Formula	Space group	Case	Method	Remark	Calculated largest eigenvalue gap in the neighborhood of the Fermi level [eV]	Calculated HOMO-LUMO energy gap ΔEHL [eV]	lab value
Sr2PH	P3m1, No. 156	Ba_Sr defect (6-fold site), 1 in every 18 substituted	HSE06@PBE	-	2.363	2.363	-
SnGe4SiN8	C2/m, No. 12	Ga_Ge defect (4-fold site), 1 in every 8 substituted	WC	doubtful: the moment doesn't fit the electron count, so bands are partly filled on this k-mesh	1.474	0.000	-
GeSi3	Pmn21	under +1.5% of biaxial strain in the (001) plane	LAK	-	0.879	0.879	-
titania (TiO2)	C2221, No. 20	-	HSEsol	-	4.824	4.824	TiO2 (phase not stated): band gap = 3.0 eV (298 K)
cuprite (dicopper oxide)	-	Zn_Cu defect, 1 in every 16 substituted	BLYP	-	0.389	0.000	undoped Cu2O (cubic, Pn-3m): band gap = 2.17 eV (298 K)
GeSi5N8	Pm	-	GFN1-xTB (tight binding)	-	3.913	3.913	-
aluminium hydride (AlH3)	Pnnm, No. 58	Ge_Al defect (site 2 of 2), 8.33% Ge substitution	AM05	-	1.790	0.000	undoped AlH3 (R-3c): optical gap = 3.72 eV (powder, UV-vis diffuse reflectance absorption edge)
B2S2Te	I41md	Sn substituting for B, 1 in 12	MS2	-	0.673	0.120	-
strontium disilicide (SrSi2)	Pnma, No. 62	V_Si^0 defect (site 2 of 3), cell size N_atoms = 24	HSE	-	0.390	0.343	undoped SrSi2 (P4132): band gap = 0.04 eV (infrared optical conductivity)
SnSi5Ge6	Cm	-	HSEsol	-	0.998	0.998	-
Ga4Se3S	P3m1, No. 156	-	PBE+D3	-	0.876	0.876	-
MgZn5O6	P3m1	neutral O vacancy (site 6 of 6), 36-atom cell	HSE06@PBE	-	1.289	1.289	-